DFT results

crystal, symmetry, case, functional, remark, result, experiment
trigonal ZnSnMgO3, P3m1, -, SevenNet-0 (machine-learned potential), -, average volume per atom 15 Å^3/atom, -
PbHgTe2, R-3m, at 3 GPa, vdW-DF-cx, -, calculated bandgap 0.0 eV, -
rhombohedral Al2O3, R3m, -0.75% isotropic strain within the (0001) plane, r²SCAN, -, energy difference ΔE with respect to the unstrained lattice 1.934 meV per atom; mean in-plane normal stress in the tension-positive convention -4.650 GPa, -
cubic PtCs2Cl6, Fm-3m, -, GGA-PBE, -, calculated bandgap 2.0 eV, optical gap 2.16 eV (powder)
W4SeTe7, P3m1, -, rev-vdW-DF2, -, ΔH_f -0.1 eV/atom, -
cubic VInSr2O6, Fm-3m, in the unit cell of Sr2InTaO6, GGA-PBE, doubtful, directional harmonic mean hole mass ⟨1/m_h*⟩⁻¹ 1.302 m_0, -
MgZnTe2, Cm, -, GGA-PBEsol, -, calculated bandgap 1.7 eV, -
D023 Al3Hf, -, +2.25% isotropic strain within the (100) plane, r²SCAN, doubtful, energy difference ΔE with respect to the unstrained lattice 12.53 meV per atom, -